SrPt₂Hg₃ [#191] by mBEEF => V/N 22.4 Å³ per atom
ordered AgGaSe₁.₅Te₀.₅ [#5] by r²SCAN => formation energy per atom -0.48 eV atom⁻¹
K4Na2Li2TeSe3 [Fmm2] by r²SCAN => average electronic part of the relative permittivity 3.702, zero-frequency electronic refractive index (directional average) 1.924
In₂MnZnF₆ [#225] by r²SCAN => V/N 14.5 Å³ per atom
TaNbMn [#46] by PBEsol+DMFT => largest persistent d-electron local moment in the paramagnet 0.461 μB, instantaneous d-shell moment (maximum over sites) 2.032 μB, ratio of the quasiparticle effective mass to the band mass 1.285
BaMg₂ZnGa [#107] by GGA-PBEsol (remark: without LO-TO splitting) => top zone-centre optical mode 222 1/cm
pyrochlore Ca₂Ta₂O₇, under 2.5 GPa pressure by GAM (remark: without LO-TO splitting) => top zone-centre optical mode 869 1/cm
Hf₂WAl₃ [#166], under uniaxial strain of +3% in the [0001] direction by AM05 => electronic DOS in a window of about ±0.2 eV centered on the Fermi energy 0.658 states/eV per atom, strain-induced change in total energy 10.80 meV per atom, uniaxial stress σ (positive in tension) 6.779 GPa
Ti2VSi2 [P4/mbm], -1% uniaxial strain along [110] by LDA (VWN) => electronic DOS in a window of about ±0.2 eV centered on the Fermi energy 0.554 states/eV per atom
ordered AlP₀.₇₅As₀.₂₅ [#38], (010) biaxial strain, ε = -4.5% by GGA-PBEsol => V/N 19.9 Å³ per atom
Sr₂RuGa [#160], under 1.5 GPa pressure by r²SCAN => V/N 31.2 Å³ per atom
Zn3Sb6Se2S [Cm] by PET-MAD-S 1.6+D3(BJ) (machine-learned potential) => G_VRH 20.00 GPa, VRH-averaged elastic modulus E 51.10 GPa, max. Γ phonon freq. (computed cell) 319.9 1/cm, energy of mixing ΔE_mix (reference states: ZnSb₂Se and ZnSb₂S, both in space group R3m) -0.982 meV per atom, VRH Poisson's ratio 0.277
BaPdAgSnGe [Imm2] by HSE (remark: without LO-TO splitting) => top zone-centre optical mode 183 1/cm
Hg₂ZnSeTe₂ [#44], under 4.5 GPa pressure by mBJ => calculated band gap 0.61 eV
L10 PdZn [P4/mmm] by HSE => calculated band gap 0.00 eV
PdSe2 [Pa-3], at 8 GPa by SG4 => V/N 18.0 Å³ per atom [lab value: PdSe2 (Pbca) at ambient pressure: volume 21.20 Å³/atom (diffraction)]
RhPd₂Sn [#123] by HSE => elastic stiffness coefficient c13 147.0 GPa, elastic stiffness coefficient c33 250.3 GPa, elastic stiffness coefficient c44 62.65 GPa, VRH Poisson's ratio 0.364, polycrystalline longitudinal sound velocity 4.734 km s⁻¹, vt (polycrystal) 2.189 km s⁻¹
Ag2AuIn [P4/mmm] by r²SCAN => electronic DOS in a window of about ±0.2 eV centered on the Fermi energy 0.277 states/eV per atom, average band velocity magnitude at EF 12.62 10⁵ m/s, direction-averaged Drude plasma frequency 8.537 eV, ωp (basal plane) 8.796 eV, intraband plasma frequency ωp (E ∥ c) 7.994 eV, bulk resistivity × MFP, directional mean 9.266 10⁻¹⁶ Ω m²
Cd2AlAsN4 [Pmn21] by mBJ => calculated band gap 1.80 eV
ScAlN2 [R3m], +3% biaxial strain in the (0001) plane, other dimensions held by HSE => calculated band gap 4.12 eV
MgY₂HfO₆ [#148] by HSE => calculated minimum direct band gap 6.066 eV
W₃B₂ [#127] by HISS => elastic stiffness coefficient c33 620.2 GPa, elastic stiffness coefficient c44 255.6 GPa, VRH Poisson's ratio 0.254, polycrystalline longitudinal sound velocity 6.327 km s⁻¹, vt (polycrystal) 3.632 km s⁻¹, Debye temperature derived from elastic moduli 535.4 K
SnS [#186] by HSE => calculated band gap 0.74 eV [lab value: SnS (Pnma): band gap 1.1 eV]
Ba₂SrSiO₅ [#140] by GGA-PBEsol (remark: doubtful: the cell and its end members may not have kept one structure) => energy of mixing ΔE_mix (reference states: Ba₃SiO₅ and Sr₃SiO₅, both in space group I4/mcm) 55.16 meV per atom
TaW3Mo4 [Pmmm], +1.5% biaxial strain in the (100) plane by PET-OMat-S (machine-learned potential) => strain-induced change in total energy 11.00 meV per atom, half-trace of the in-plane stress tensor (compression negative) 7.093 GPa
LuBiV₂O₈ [#82] by r²SCAN (remark: without LO-TO splitting) => top zone-centre optical mode 833 1/cm
LiSnBi [#166] by GGA-PBEsol => formation energy per atom -0.19 eV atom⁻¹
PbCoCu₂O₄ [#123] by HSE (remark: doubtful: the cells may be in different spin or electronic states, so their differences needn't come from the stated change) => formation energy per atom -0.72 eV atom⁻¹
Zr₂N₂O [#139] by GGA-PBEsol => lowest optical phonon frequency at Γ (imaginary shown as negative) 163.2 1/cm
delta′-Ti₂N, (001) biaxial strain, ε = +2% by HSE => electronic DOS in a window of about ±0.2 eV centered on the Fermi energy 0.294 states/eV per atom, strain-induced change in total energy 14.93 meV per atom, half-trace of the in-plane stress tensor (compression negative) 9.200 GPa
MgAu₅As [#123] by HSE (remark: doubtful) => electronic DOS in a window of about ±0.2 eV centered on the Fermi energy 0.281 states/eV per atom
Rb₂MnCl₅Br [#107] by GGA-PBEsol => formation energy per atom -1.47 eV atom⁻¹